DFT results

hexagonal Li2MgO2 (space group P6_3/mmc, hexagonal)
functional: r²SCAN+rVV10
heat of formation: -2.31 eV/atom

hexagonal Na2O2 (disodium peroxide) (space group P-62m, hexagonal)
functional: r²SCAN+rVV10
heat of formation: -1.24 eV/atom
expt.: formation enthalpy = -513.2 kJ/mol (hexagonal, 298 K)

W2Pt5Cu2 (space group I4/mmm)
functional: DFT-r2SCAN
shear elastic modulus: 105 GPa
elastic modulus: 278 GPa

tetragonal B8Ho4Si3 (space group P4/mbm, tetragonal)
functional: DFT-r2SCAN
remark: 4f levels left out
calculated bandgap: 0.00 eV

(110)-oriented orthorhombic Ag2Pt surface (space group Cmcm, orthorhombic)
functional: r²SCAN+rVV10
surface formation energy: 1.68 J m⁻²

LaC7 (space group C2/m)
functional: r²SCAN+D4
net spin moment: 0.00 Bohr magnetons per atom

monoclinic LaMoS14Ta3W3 (space group Pm, monoclinic), nonmagnetic calculation
functional: r²SCAN+rVV10
theoretical density: 6.38 g cm⁻³
cohesive energy of the solid: 5.90 eV/atom

MoO3 (space group I-42d)
functional: G0W0 from r²SCAN (with r²SCAN's spin-orbit coupling added)
smallest direct bandgap in single-shot GW (G₀W₀) with spin–orbit effects: 4.11 eV
calculated difference between the direct and fundamental band gaps (G0W0+SOC): 0.46 eV

rhombohedral Ag3Al4C2Ta4 (space group R3m, rhombohedral)
functional: DFT-r2SCAN
atomic volume: 15.3 Å³/atom

tetragonal Al8Fe4Zr (space group I4/mmm, tetragonal)
functional: DFT-r2SCAN
net spin moment: 0.49 Bohr magnetons per atom

(111)-oriented cubic BHg2Pd6 surface (space group Fm-3m, cubic), slab: large
functional: RPBE
DFT (RPBE) adsorption energy for C*: 3.51 eV
CH3 adsorption energy (RPBE): 1.06 eV
energy of adsorption of C minus that of CH3 using the Hammer–Hansen–Nørskov revised PBE (RPBE) functional: 2.45 eV

SrAl2Te4 (space group P4/nbm)
functional: r²SCAN+rVV10
net spin moment: 0.00 Bohr magnetons per atom

SmF3 (space group Pnma)
functional: DFT-HSE06
remark: 4f levels left out
calculated minimum direct energy gap: 10.17 eV

orthorhombic C3S2 (tricarbon disulfide) (space group Cmce, orthorhombic), (001) facet
functional: r²SCAN+rVV10
surface formation energy: 0.10 J m⁻²

triclinic GeLi20O40Si8Sr10 (space group P1, triclinic)
functional: DFT-HSE06
heat of formation: -2.56 eV/atom

tetragonal Cu2Te4W (space group I-42m, tetragonal)
functional: r²SCAN+rVV10
net spin moment: 0.00 Bohr magnetons per atom

Ba2Pd6Si (space group Fm-3m)
functional: DFT-r2SCAN
theoretical density: 8.79 g cm⁻³
cohesive energy of the solid: 4.30 eV/atom
total DOS at the Fermi energy: 0.352 per eV per atom

AuIn15Mo8O48 (space group Cm)
functional: r²SCANh
calculated Eg^SOC: 2.09 eV
theoretical density: 6.54 g cm⁻³

PdF2-type nickelous fluoride (space group Pa-3, cubic)
functional: r²SCAN+U
atomic volume: 10.1 Å³/atom
expt.: NiF2 (P42/mnm): volume = 11.11 Å³/atom (diffraction)

monoclinic CuLaO6SrTi (space group P2/c, monoclinic)
functional: DFT-r2SCAN
net spin moment: 0.00 Bohr magnetons per atom

tetragonal IrO6Os2 (space group P4_2/mnm, tetragonal)
functional: DFT-r2SCAN
heat of formation: -1.04 eV/atom

K16ZnO2(CN2)7 (space group C2/m)
functional: r²SCAN+rVV10
shear elastic modulus: 14 GPa
elastic modulus: 38 GPa

orthorhombic LaNaO7Ta2 (space group Cmc2_1, orthorhombic)
functional: DFT-r2SCAN
net spin moment: 0.00 Bohr magnetons per atom

orthorhombic SeSi3Ti2 (space group Cmcm, orthorhombic)
functional: DFT-r2SCAN
average surface energy γ_avg of the Wulff particle: 0.43 J m⁻²
percentage of total facet area from the dominant form in the equilibrium morphology: 80 %
flatness of the Wulff construction: 7.49
elongation of the equilibrium crystal shape: 1.15
Wulff crystal sphericity: 0.49
E_f of a 5 nm nanoparticle: -0.639 eV/atom

TiTaAuN (space group P-3m1)
functional: DFT-r2SCAN
net spin moment: 0.00 Bohr magnetons per atom

YIr3Sn2 (space group P6mm)
functional: DFT-r2SCAN
B0: 149 GPa

LuNi (space group Pnma)
functional: r²SCAN, from the Fermi surface
average Drude plasma frequency: 4.08 eV

Cd4PoTe3 (space group I-42m)
functional: HSE06 with spin-orbit coupling
HSE06 band gap including spin–orbit coupling: 0.73 eV
signed inversion gap at the HSE06 level (positive if normal, negative if inverted): 0.74 eV

monoclinic FHMg9O11Zn2 (space group P2/m, monoclinic)
functional: r²SCAN+rVV10
theoretical density: 4.07 g cm⁻³
energy above the convex hull of competing phases: 20 meV per atom
cohesive energy of the solid: 4.98 eV/atom

orthorhombic Li3NaSe3TeTi (space group Pnma, orthorhombic)
functional: DFT-HSE06
calculated minimum direct energy gap: 2.85 eV
calculated Eg^SOC: 2.65 eV

Hf5Pt2Cu3In3Sn2 (space group C2), neutral Cu vacancy, Cu-rich
functional: r²SCAN+rVV10
E_f: 2.07 eV

hexagonal Mo3N6Y2 (space group P6_3/mcm, hexagonal)
functional: DFT-r2SCAN
theoretical density: 7.03 g cm⁻³
energy above the convex hull of competing phases: -64 meV per atom
cohesive energy of the solid: 6.06 eV/atom